DFT (r2SCAN) run on orthorhombic BaPt2Au3 in Cmmm finished: volume = 20.9 Å3/atom
r2SCAN+D3(BJ) run on monoclinic ordered In2Se2.5S0.5 in Cm, -1.2% axial strain in the [010] direction finished: volume = 25.3 Å3/atom
PET-OMAD-S (machine-learned potential) run on hexagonal ordered Sn0.5Ge0.5 in P6_3mc, +0.5% axial strain in the [0001] direction finished: volume = 28.6 Å3/atom
hybrid DFT (HSE06) run on orthorhombic RbSnH in Ama2 finished: volume = 31.2 Å3/atom
DFT (PBEsol) run on tetragonal NaLiRaSnSe4 in I-4, +1.2% axial strain in the [001] direction finished: volume = 28.6 Å3/atom
rMS-RPBEl run on Rb2PtC2 in P-3m1 finished: volume = 28.4 Å3/atom [observed: volume 26.08 Å³/atom (diffraction)]
PET-OMat-S (machine-learned potential) run on GaAlN2 in P-4m2 finished: volume = 11.2 Å3/atom
r2SCAN+SOC run on trigonal Ga2Al2P3Bi in P3m1 finished: volume = 22.9 Å3/atom
PET-OMAD-S (machine-learned potential) run on rhombohedral Na2CaGeCl6 in R3, (0001) in-plane biaxial strain of -2.25% finished: volume = 24.9 Å3/atom
PET-OMat-S (machine-learned potential) run on cubic ScZrRuPt in F-43m, (001) in-plane biaxial strain of +1% finished: volume = 17.8 Å3/atom
DFT (PBEsol) run on monoclinic In4AlN3Sb2 in Cm finished: volume = 20.7 Å3/atom
revPBE0+SOC run on trigonal ordered Ba0.5Ca0.5AgAs in P-3m1, (11-20) in-plane biaxial strain of +2% finished: volume = 26.3 Å3/atom
SG4 run on cubic MgPt6Cu in Fm-3m finished: volume = 14.5 Å3/atom
mBEEF run on trigonal SrCa2P2 in P-3m1 finished: volume = 29.1 Å3/atom
DFT (PBEsol) run on hexagonal NaAgTe in P6_3/mmc finished: volume = 25.5 Å3/atom
vdW-DF-cx run on tetragonal Cu2ZnBr4 in I-42m finished: volume = 25.0 Å3/atom
r2SCAN+rVV10 run on tetragonal Sc2P in P4/nmm finished: volume = 18.4 Å3/atom
DFT (r2SCAN) run on tetragonal Y3ZnAl2 in P4/mmm finished: volume = 23.2 Å3/atom
rVV10 run on 2H-tantalum disulfide, (0001) in-plane biaxial strain of -1.5% finished: volume = 19.3 Å3/atom [observed: unstrained TaS2 (P63/mmc): volume 19.18 Å³/atom (diffraction)]
PET-OMAD-S (machine-learned potential) run on tetragonal ZrTe4 in P4/mcc finished: volume = 30.7 Å3/atom
AM05 run on monoclinic ordered K0.5Na0.5AgC2N2 in P2/m, P = 6 GPa finished: volume = 15.0 Å3/atom
rMS-RPBEl run on orthorhombic magnesium silicon arsenide in Pna2_1 finished: volume = 24.1 Å3/atom
hybrid DFT (HSE06) run on monoclinic Ba2LuWO6 in C2/m finished: volume = 14.4 Å3/atom
sX-LDA run on wurtzite magnesium telluride finished: volume = 31.6 Å3/atom [observed: volume 32.42 Å³/atom (diffraction)]
MACE-MPA-0 (machine-learned potential) run on cubic Al2Zr2O7 in Fd-3m finished: volume = 11.4 Å3/atom
DFT (PBEsol) run on monoclinic ordered Cd0.5Hg0.5S0.5Te0.5 in Cm finished: volume = 29.4 Å3/atom
DFT (r2SCAN) run on Ag3CuPd2Sn2 in Amm2 finished: volume = 17.0 Å3/atom
SOGGA run on trigonal barium disilicide in P-3m1, (10-10) in-plane biaxial strain of -1.5% finished: volume = 23.5 Å3/atom [observed: unstrained BaSi2 (P-3m1): volume 25.20 Å³/atom (diffraction)]
DFT (r2SCAN) run on Ge3Si in P3m1, -2% biaxial strain in the (0001) plane finished: volume = 21.3 Å3/atom
HSE06+D3(BJ) run on triclinic TlIn3H4Se4 in P1 finished: volume = 23.3 Å3/atom
PET-MAD-S 1.6 (machine-learned potential) run on orthorhombic Sc3As2S in Immm, P = 20 GPa finished: volume = 16.5 Å3/atom
DFT (PBEsol) run on Ag2S in Cmcm finished: volume = 19.4 Å3/atom [observed: Ag2S (P21/c): volume 18.93 Å³/atom (diffraction)]